Simulation summary

Eu3As2S8 (space group R-3c, No. 167) by r2SCAN+rVV10 (remark: without LO-TO splitting) → top optical phonon 408 cm⁻¹
Ag2SO4 (space group I-42m, No. 121) by DFT (r2SCAN) (remark: without LO-TO splitting) → top optical phonon 1055 cm⁻¹
nickel indium gallium fluoride NiInGaF6 (space group P312, No. 149) by r2SCAN+U (remark: without LO-TO splitting) → top optical phonon 511 cm⁻¹
C8H22Al2F2N2O8P2 (space group P-1, No. 2) by r2SCAN+rVV10 (remark: without LO-TO splitting) → top optical phonon 3148 cm⁻¹
tetragonal V5Si3 by DFT (r2SCAN) (remark: without LO-TO splitting) → top optical phonon 556 cm⁻¹
Ni3TeO6 (space group R3, No. 146) by r2SCAN+U (remark: without LO-TO splitting) → top optical phonon 679 cm⁻¹ [experimental value: highest zone-centre phonon 693 cm⁻¹ (single crystal, 4 K, polarized Raman)]
AgV2AsO8 (space group P-3m1) by DFT (r2SCAN) (remark: has imaginary modes; without LO-TO splitting) → top optical phonon 1024 cm⁻¹
Y6NiSi2S14 (space group P3, No. 143) by DFT (r2SCAN) (remark: without LO-TO splitting) → top optical phonon 565 cm⁻¹
Cu3(AsF6)F6 (space group Im-3m, No. 229) by DFT (r2SCAN) (remark: has imaginary modes; without LO-TO splitting) → top optical phonon 697 cm⁻¹
Zn4B6O12S (space group I-43m) by DFT (r2SCAN) (remark: without LO-TO splitting) → top optical phonon 1077 cm⁻¹
FeTi(PO4)2 (space group P2_1/m, No. 11) by r2SCAN+U (remark: without LO-TO splitting) → top optical phonon 1259 cm⁻¹
Sr2BN2Br (space group R-3m) by DFT (r2SCAN) (remark: without LO-TO splitting) → top optical phonon 1754 cm⁻¹